DFT results

When AlPTe3Se (space group P1) is calculated with DFT-PBEsol (remark: without LO-TO splitting), the maximum zone-center phonon frequency (no LO-TO splitting) is 375 cm-1.
We ran GFN1-xTB (tight binding) on In2Al3P2As3 (space group R3m, No. 160) (remark: without LO-TO splitting) and found that its maximum zone-center phonon frequency (no LO-TO splitting) is 424 cm-1.
When SrCa2Ga3 (space group P4/mmm) is calculated with DFT-PBEsol (remark: without LO-TO splitting), the maximum zone-center phonon frequency (no LO-TO splitting) is 185 cm-1.
When Sb4O2S2TeSe (space group Cm, No. 8) is calculated with rVV10 (remark: without LO-TO splitting), the maximum zone-center phonon frequency (no LO-TO splitting) is 540 cm-1.
When Fr2NaGaF6 (space group Fm-3m) (on the lattice of Fr2NaInF6) is calculated with PET-MAD-S 1.6 (machine-learned potential) (remark: without LO-TO splitting), the maximum zone-center phonon frequency (no LO-TO splitting) is 416 cm-1.
We ran DFT-r2SCAN on TiMn2Ga (space group Fm-3m, No. 225) (remark: doubtful; without LO-TO splitting) and found that its maximum zone-center phonon frequency (no LO-TO splitting) is 246 cm-1.
When Cd6HgTe7 (space group R3m, No. 160) is calculated with DFT-r2SCAN (remark: without LO-TO splitting), the maximum zone-center phonon frequency (no LO-TO splitting) is 159 cm-1.
When Ba2RuH6 (space group Fm-3m, No. 225) is calculated with DFT-PBEsol (remark: without LO-TO splitting), the maximum zone-center phonon frequency (no LO-TO splitting) is 1733 cm-1.
We ran DFT-PBEsol on HfWRuC (space group P-6m2) (remark: without LO-TO splitting) and found that its maximum zone-center phonon frequency (no LO-TO splitting) is 663 cm-1.
We ran DFT-HSE06 on Mg2Zn3Al (space group R-3m, No. 166) (-0.8% biaxial strain in the (0001) plane) (remark: without LO-TO splitting) and found that its maximum zone-center phonon frequency (no LO-TO splitting) is 332 cm-1.
We ran DFT-r2SCAN on MoPt3 (space group Pmmn, No. 59) (+1.6% biaxial strain in the (100) plane) (remark: without LO-TO splitting) and found that its maximum zone-center phonon frequency (no LO-TO splitting) is 197 cm-1.
We ran r2SCAN+D4 on Li6PO5Cl (space group F-43m, No. 216) (remark: without LO-TO splitting) and found that its maximum zone-center phonon frequency (no LO-TO splitting) is 1044 cm-1.
We ran DFT-PBEsol on Sr2HfSnO6 (space group C2/m, No. 12) (remark: without LO-TO splitting) and found that its maximum zone-center phonon frequency (no LO-TO splitting) is 778 cm-1.
When Ba2LaFeO6 (space group Fm-3m, No. 225) (on the lattice of Ba2ScFeO6) is calculated with SevenNet-0 (machine-learned potential) (remark: without LO-TO splitting), the maximum zone-center phonon frequency (no LO-TO splitting) is 834 cm-1.
When HgZn2S2Te (space group P3m1, No. 156) is calculated with DFT (LDA) (remark: without LO-TO splitting), the maximum zone-center phonon frequency (no LO-TO splitting) is 331 cm-1.
When Ga7As6P (space group I-4m2, No. 119) is calculated with PET-MAD-S 1.6+D3(BJ) (machine-learned potential) (remark: without LO-TO splitting), the maximum zone-center phonon frequency (no LO-TO splitting) is 355 cm-1.
We ran MACE-MPA-0 (machine-learned potential) on Cr6AlGe (space group Pm-3, No. 200) (remark: without LO-TO splitting) and found that its maximum zone-center phonon frequency (no LO-TO splitting) is 382 cm-1.
We ran DFT-HSE06 on A15 V3Si (space group Pm-3n) (+1.6% uniaxial strain along [111], other dimensions held) (remark: without LO-TO splitting) and found that its maximum zone-center phonon frequency (no LO-TO splitting) is 343 cm-1.
We ran DFT-r2SCAN on CsAuCdSe2 (space group Cmme) (+1.5% biaxial strain in the (001) plane) (remark: without LO-TO splitting) and found that its maximum zone-center phonon frequency (no LO-TO splitting) is 230 cm-1.
When SrLaAgGe (space group F-43m, No. 216) is calculated with MACE-MPA-0 (machine-learned potential) (remark: without LO-TO splitting), the maximum zone-center phonon frequency (no LO-TO splitting) is 125 cm-1.
When rock-salt GaTe (+2.25% biaxial strain in the (001) plane, other dimensions held) is calculated with PET-MAD-S 1.6 (machine-learned potential) (remark: without LO-TO splitting), the maximum zone-center phonon frequency (no LO-TO splitting) is 86 cm-1. In the lab, unstrained GaTe (monoclinic, C2/m) shows a highest zone-centre phonon of 283.8 cm⁻¹ (angle-resolved polarized Raman).
We ran PET-OMat-S (machine-learned potential) on Mn2Pt3 (space group I4/mmm, No. 139) (remark: not the ground state; without LO-TO splitting) and found that its maximum zone-center phonon frequency (no LO-TO splitting) is 245 cm-1.
We ran SevenNet-0 (machine-learned potential) on Li3SbS3Te (space group R3m, No. 160) (remark: without LO-TO splitting) and found that its maximum zone-center phonon frequency (no LO-TO splitting) is 369 cm-1.
We ran MACE-MPA-0 (machine-learned potential) on La2PtAl3 (space group R-3m) (remark: without LO-TO splitting) and found that its maximum zone-center phonon frequency (no LO-TO splitting) is 259 cm-1.
When TiN (space group P-6m2, No. 187) is calculated with MACE-MPA-0 (machine-learned potential) (remark: without LO-TO splitting), the maximum zone-center phonon frequency (no LO-TO splitting) is 439 cm-1.
When TaWV2S8 (space group Pmm2, No. 25) (+2.4% biaxial strain in the (010) plane, other dimensions held) is calculated with rVV10 (remark: without LO-TO splitting), the maximum zone-center phonon frequency (no LO-TO splitting) is 381 cm-1.
When Sr2Ag3 (space group Immm) is calculated with DFT-PBEsol (remark: without LO-TO splitting), the maximum zone-center phonon frequency (no LO-TO splitting) is 150 cm-1.
When CoGaS (space group Pmn21, No. 31) is calculated with DFT-HSE06 (remark: without LO-TO splitting), the maximum zone-center phonon frequency (no LO-TO splitting) is 452 cm-1.
When In4GeSb2Se (space group I-42m) is calculated with PET-MAD-S 1.6+D3(BJ) (machine-learned potential) (remark: without LO-TO splitting), the maximum zone-center phonon frequency (no LO-TO splitting) is 226 cm-1.
We ran MACE-MPA-0 (machine-learned potential) on Cr3Si (space group Fm-3m, No. 225) (on the lattice of Co3Si) (remark: without LO-TO splitting) and found that its maximum zone-center phonon frequency (no LO-TO splitting) is 352 cm-1.
When In4Se5S (space group Cm, No. 8) (+1.2% uniaxial strain along [010]) is calculated with r2SCAN+D3(BJ) (remark: without LO-TO splitting), the maximum zone-center phonon frequency (no LO-TO splitting) is 290 cm-1.
When 4H-SiC (started as P63mc) is calculated with DFT-PBEsol (remark: without LO-TO splitting), the maximum zone-center phonon frequency (no LO-TO splitting) is 906 cm-1. In experiments on SiC (3C (zinc blende), F-43m), the highest zone-centre phonon is 797.5 cm⁻¹ (292 K, FTIR reflectance).